Calculated properties

YTaN2O [Ima2]
functional: PBEsol
remark: without LO-TO splitting
highest optical phonon frequency at Γ: 911 cm^-1

In4SbPBi2 [I-4], under biaxial strain of +3% in the (001) plane
functional: r²SCAN
remark: without LO-TO splitting
highest optical phonon frequency at Γ: 274 cm^-1

Sn2GeSi5 [P-42m]
functional: PBEsol
remark: without LO-TO splitting
highest optical phonon frequency at Γ: 434 cm^-1

Ba2Zn2GeSn [P-6m2]
functional: PBEsol
remark: without LO-TO splitting
highest optical phonon frequency at Γ: 196 cm^-1

CoSi (cobalt monosilicide) [Immm]
functional: MACE-MPA-0 (machine-learned potential)
remark: without LO-TO splitting
highest optical phonon frequency at Γ: 420 cm^-1
observed: CoSi (P213): highest zone-centre phonon 420 cm⁻¹ (single crystal, infrared reflectivity)

full-Heusler Co2MnGa, ε_[110] = -0.8%, uniaxial
functional: MACE-MPA-0 (machine-learned potential)
remark: without LO-TO splitting
highest optical phonon frequency at Γ: 228 cm^-1
observed: Co2MnGa (Fm-3m): highest zone-centre phonon 260 cm⁻¹ (film, room-temperature infrared reflectance and transmittance)

Zn2Hg4Se5Te [P3m1], under biaxial strain of +3% in the (10-10) plane
functional: PET-MAD-S 1.6 (machine-learned potential)
remark: without LO-TO splitting
highest optical phonon frequency at Γ: 208 cm^-1

PtSi [P4/nmm]
functional: HSEsol+SOC
remark: without LO-TO splitting
highest optical phonon frequency at Γ: 413 cm^-1